DFT results

Task: estimate the GGA-PBEsol result for SnCoGe (F-43m, cubic).
Answer: mean density of states in a window of roughly ±0.2 eV centred on EF 0.506 states/eV per atom, modulus of rigidity (Hill average) 35.44 GPa, Young's modulus (Voigt–Reuss–Hill average) 96.84 GPa, elastic modulus C11 184.5 GPa, elastic modulus C12 89.05 GPa and elastic modulus C44 28.99 GPa

Measurements on unstrained PbS (Fm-3m) find a volume of 26.06 Å³/atom (250 K, diffraction).
Q: What does GGA-PBEsol give for galena (PbS) (Fm-3m) (+1% uniaxial strain along [110])?
A: The cell volume per atom is 25.7 Å³/atom.

Q: What does r²SCAN+SOC give for LaInSi2 (P-3m1, trigonal)?
A: The mean density of states in a window of roughly ±0.2 eV centred on EF is 0.265 states/eV per atom.

In experiments on ZnSnP2 (I-42d), the thermal conductivity is 4.2 W/(m K) (polycrystal, 300 K, flash thermal diffusivity).
Task: estimate the GGA-PBEsol result for chalcopyrite zinc tin phosphide (I-42d, tetragonal).
Answer: minimum optical phonon frequency ω_min at the Γ point (imaginary modes negative) 80.18 cm⁻¹, orientation-averaged phonon thermal conductivity at room temperature 38.90 W/m-K, lattice thermal conductivity perpendicular to the c axis at room temperature 37.94 W/m-K, lattice thermal conductivity κL along c at room temperature 40.81 W/m-K and average lattice thermal conductivity of the isotopically pure crystal at room temperature 44.87 W/m-K

Task: estimate the r²SCAN result for K2MgTe2 (Ibam).
Answer: hole eff. mass (directional harmonic avg.) 1.806 mₑ

Q: What does SevenNet-l3i5 (machine-learned potential) give for CaRhCl6 (R-3m, rhombohedral) (remark: doubtful: it relaxed to a cell whose proportions differ from the given one's by over 8%)?
A: The ΔHf is -1.18 eV atom⁻¹.

Q: What does GGA-PBEsol give for HfCuSn (P6_3mc, hexagonal) (uniaxial strain ∥ [1-100]: +2%) (remark: without LO-TO splitting)?
A: The highest phonon wavenumber at q = 0 (without LO–TO splitting) is 212 cm⁻¹.

Q: What does vdW-DF-cx give for MgGa3 (Pm-3m, cubic)?
A: The mean density of states in a window of roughly ±0.2 eV centred on EF is 0.361 states/eV per atom and the mean Fermi speed is 12.28 10⁵ m/s.

Q: What does HSE give for HfNb2VN4 (P3m1, trigonal)?
A: The mean density of states in a window of roughly ±0.2 eV centred on EF is 0.171 states/eV per atom.

Task: estimate the GGA-PBEsol result for Ca3Hf3Sb2P4 (P-1).
Answer: cell volume per atom 22.3 Å³/atom

Task: estimate the HISS result for Cu2HgSnTeSe3 (Cm, monoclinic).
Answer: cell volume per atom 25.9 Å³/atom

Task: estimate the HSE result for B11 TiAu (P4/nmm, tetragonal).
Answer: mean density of states in a window of roughly ±0.2 eV centred on EF 0.398 states/eV per atom and mean Fermi speed 5.411 10⁵ m/s

Task: estimate the SCAN+rVV10 result for barium hexafluorostannate (Fm-3m, cubic).
Answer: computed minimum direct band gap 6.691 eV

Q: What does PET-OMAD-S (machine-learned potential) give for HgZn3Se3Te (R3m, rhombohedral)?
A: The modulus of rigidity (Hill average) is 21.75 GPa, the Young's modulus (Voigt–Reuss–Hill average) is 57.63 GPa, the elastic modulus C11 is 87.04 GPa, the elastic modulus C12 is 39.07 GPa, the elastic modulus C13 is 35.17 GPa and the elastic modulus C33 is 102.0 GPa.

Q: What does r²SCAN give for ScAlN2 (P4/mmm, tetragonal) ((001) biaxial strain, ε = +1.2%)?
A: The E_strain is 3.773 meV atom⁻¹ and the mean biaxial stress (tension positive) is 5.139 GPa.

Q: What does PET-OMat-S (machine-learned potential) give for zinc-blende ZnSe (F-43m) (+3.38% shear strain between [110] and [001])?
A: The E_strain is 3.248 meV atom⁻¹ and the shear stress is 1.289 GPa.